First-principles data

## BaCdO2 in P4/mmm
HSE06 hybrid DFT results
remark: without LO-TO splitting
highest zone-center phonon: 398 cm-1

## Sr2Hf2ZrO8 in C2/m
MACE-MPA-0 (machine-learned potential) results
remark: without LO-TO splitting
highest zone-center phonon: 605 cm-1

## C15Bi2O15W3 in P-1
r²SCAN+rVV10 results
remark: without LO-TO splitting
highest zone-center phonon: 2130 cm-1

## ordered In0.875Al0.125Sb in Amm2
PET-OMat-S (machine-learned potential) results
remark: without LO-TO splitting
highest zone-center phonon: 272 cm-1

## lanthanum scandium oxide (LaScO3) in P3m1
SevenNet-0 (machine-learned potential) results
remark: without LO-TO splitting
highest zone-center phonon: 589 cm-1

## Nb4CoNi3Si4 in Pm
MACE-MPA-0 (machine-learned potential) results
remark: without LO-TO splitting
highest zone-center phonon: 393 cm-1

## CoNi3Cu4 in P-4m2
DFT-LDA results
remark: without LO-TO splitting
highest zone-center phonon: 297 cm-1

## ScYAsSb in R3m
GGA-PBEsol results
remark: without LO-TO splitting
highest zone-center phonon: 242 cm-1

## KIn3As2Se2 in P-4m2
r2SCAN meta-GGA results
remark: without LO-TO splitting
highest zone-center phonon: 229 cm-1

## carbon dioxide (CO2) in Pnma, at 1 GPa
rVV10 results
remark: without LO-TO splitting
highest zone-center phonon: 2326 cm-1
experiment: CO2 (alpha-CO2 (cubic), Pa-3): highest zone-centre phonon 2344 cm⁻¹ (film, 65 K, infrared transmission spectroscopy)

## Sn2GeSeTe2 in P3m1
PET-MAD-S 1.6 (machine-learned potential) results
remark: without LO-TO splitting
highest zone-center phonon: 171 cm-1

## C8H6I4 in P-1, at 6 GPa
PET-OMAD-S+D3(BJ) (machine-learned potential) results
remark: without LO-TO splitting
highest zone-center phonon: 3067 cm-1